Computed values

- ordered Cd₀.₅Hg₀.₅Se₀.₂₅Te₀.₇₅ [R3m, rhombohedral], +0.75% equibiaxial strain in (0001): r²SCAN total energy per atom referenced to zero strain 0.858 meV/atom, half-trace of the in-plane stress tensor (compression negative) 0.539 GPa
- Li₂MnV₃O₈ [R3m, rhombohedral], uniaxial ε_[0001] = -1.5%, ε⊥ = 0: GGA-PBE magnetic moment per atom 0.57 μB/atom
- WSSe, free-standing 2D crystal, biaxial strain ε∥ = +1%: HSE03 (remark: doubtful) EA 3.46 eV
- Ta₂VNbO₁₀ [Amm2, orthorhombic], under 20 GPa pressure: GLLB-SC (remark: doubtful) mh* (harmonic average over directions) 1.216 m0
- ordered W₀.₅Mo₀.₅Te₂ [P6̄m2, hexagonal], +4.5% equibiaxial strain in (0001): WC (remark: doubtful: the gap is so narrow that the bands may be inverted) electron band mass 0.69 m0
- HfPdTe4 [P2/m]: rev-vdW-DF2 cell volume per atom 29.2 Å^3/atom
- ordered Sn₀.₁₂₅Ge₀.₁₂₅Si₀.₇₅O₂ [C2, monoclinic], +1% equibiaxial strain in (010): HSE06@PBE theoretical bandgap 5.85 eV
- Al2NP [P3m1], +2.4% uniaxial strain along [1-100], other dimensions held: GGA-PBE (remark: doubtful: the k-mesh, or the interpolation on it, may be too coarse) lowest zone-centre optic mode frequency (negative when imaginary) 147.6 cm-1
- Sn₂Si₄C₅Ge [P3m1, trigonal], +3% equibiaxial strain in (0001): GGA-PBE a 3.482 angstrom, unit-cell edge length c 16.84 angstrom, mass per unit volume 4.532 g/cm^3, mean NN distance 2.000 angstrom, d_min(Si–first shell) 1.893 angstrom, maximum first-shell bond length around silicon 2.091 angstrom
- B₃Al₃N₅P [P3m1, trigonal]: GGA-PBE cell volume per atom 9.4 Å^3/atom
- Ba2CaWSe6 [I4/m]: r²SCAN (remark: doubtful: the gap is so narrow that the bands may be crossed or inverted) theoretical minimum direct band gap 0.177 eV
- Cd₃SeTe₂ [I4̄m2, tetragonal], +1.6% equibiaxial strain in (001): GGA-PBEsol total energy per atom referenced to zero strain 1.878 meV/atom, half-trace of the in-plane stress tensor (compression negative) 0.630 GPa
- Zr₂SnPtS₈ [C2/m, monoclinic], 67% unlike-species pairs, C2/m ordering: GGA-PBE a 12.28 angstrom, b-axis lattice constant 7.374 angstrom, unit-cell edge length c 7.342 angstrom, mass per unit volume 4.479 g/cm^3, mean NN distance 2.483 angstrom
- CuY₃S₃TeSe [P6̄, hexagonal]: GGA-PBEsol (remark: without LO-TO splitting) top zone-centre optical mode 364 cm-1
- AuCuSn₂ [Pnnm, orthorhombic], -1% [001] uniaxial strain: LDA theoretical bandgap 0.00 eV
- Li2InPb [Fm-3m]: LDA (remark: without LO-TO splitting) top zone-centre optical mode 297 cm-1
- Sc₂GaN₃ [I4/mmm, tetragonal]: PET-MAD-S 1.6 (machine-learned potential) B0 199 GPa
- alpha-GaHO₂: GGA-PBE formation energy per atom -1.55 eV atom⁻¹; vs measured: formation enthalpy = -705.1 kJ/mol (powder, from solubility measurements and heat-capacity entropy)
- KLaMnO₃ [C2/m, monoclinic]: PBE+U formation energy per atom -2.56 eV atom⁻¹
- dhcp Ag: rev-vdW-DF2 average DOS within approximately ±0.2 eV of the Fermi level 0.270 states/eV per atom, average vF 13.74 10⁵ m/s
- Ta₆Co₇ [R3̄m, rhombohedral], sheared by +2.25% between the [112̄0] and [11̄00] axes: MACE-MPA-0 (machine-learned potential) total energy per atom referenced to zero strain 1.755 meV/atom, shear stress τ 1.821 GPa
- LuHgSn [F4̄3m, cubic]: GGA-PBEsol (remark: without LO-TO splitting) top zone-centre optical mode 123 cm-1
- Rb₂ScTa₂O₈ [P4/mmm, tetragonal]: MACE-MPA-0 (machine-learned potential) cell volume per atom 16.5 Å^3/atom
- trigonal Te [P3121], -2% biaxial strain in the (0001) plane: r²SCAN mh* (harmonic average over directions) 0.163 m0, total energy per atom referenced to zero strain 1.602 meV/atom, half-trace of the in-plane stress tensor (compression negative) -0.371 GPa; vs measured: unstrained Te (P3121): hole mass = 0.19 m_e (density-of-states)
- AlMo [Cmmm, orthorhombic], keeping the TiMo lattice: LDA average vF 5.129 10⁵ m/s
- hcp Ir [P63/mmc]: WC average DOS within approximately ±0.2 eV of the Fermi level 1.206 states/eV per atom, average vF 5.199 10⁵ m/s
- InS [Fm3̄m, cubic]: SevenNet-l3i5 (machine-learned potential) B0 47 GPa
- ordered AlSb₀.₅As₀.₅ [Pmn2₁, orthorhombic]: PBE+D3(BJ) formation energy per atom -0.23 eV atom⁻¹
- cubic CdS [F4̄3m, cubic]: PBE+D3(BJ) G_VRH 15.82 GPa, Young's modulus (Voigt–Reuss–Hill average) 43.59 GPa, elastic stiffness constant C11 70.62 GPa, elastic stiffness constant C12 53.95 GPa, elastic stiffness constant C44 24.26 GPa; vs measured: CdS (hexagonal, P63mc): shear modulus = 15 GPa (polycrystal, 293 K), Young's modulus = 42 GPa (293 K, polycrystal average from single-crystal data)
- KScO2 [R-3m], +1.5% uniaxial strain along [1-100]: GGA-PBEsol lowest zone-centre optic mode frequency (negative when imaginary) 124.9 cm-1
- Na₂Cd₃Te₄ [P4̄3m, cubic]: optB88-vdW mh* (harmonic average over directions) 0.241 m0
- Li₄GaBSb₂ [R3̄m, rhombohedral], under 1.5 GPa pressure: GGA-PBE cell volume per atom 16.6 Å^3/atom